compound; space group; case; experiment; theory; remark; volume per atom [Å³/atom]
MgCdCu2O4; R3m; -; -; PBEsol; doubtful; 12
BaAuCd3; I4mm; -; -; LDA; -; 25
zincblende MgTe; -; -; MgTe (P63mc): volume 33.00 Å³/atom (diffraction); PBEsol+D3(BJ); -; 33
ZrFe3Co2; Imm2; -; -; EAM (force field); -; 13
TiAgB; Cmcm; biaxially strained by +1.2% in the (100) plane; -; PBEsol; -; 12
Ga2AlP2Sb; I-4m2; at 3 gigapascals; -; SCAN; -; 22
Co8SiGe3; Pm-3m; -; -; r2SCAN; doubtful; 13
CoIn2SnBi; P3m1; -; -; r2SCAN; -; 25
VRuAs; F-43m; -; -; PET-OMAD-S (machine-learned potential); -; 16
AlBN2; Pm; -1% uniaxial strain along [100]; -; r2SCAN+rVV10; -; 9
BeSeO4; I-4; -; -; r2SCAN; -; 13
ZrMoGe4; Cmmm; -; -; SevenNet-0 (machine-learned potential); -; 17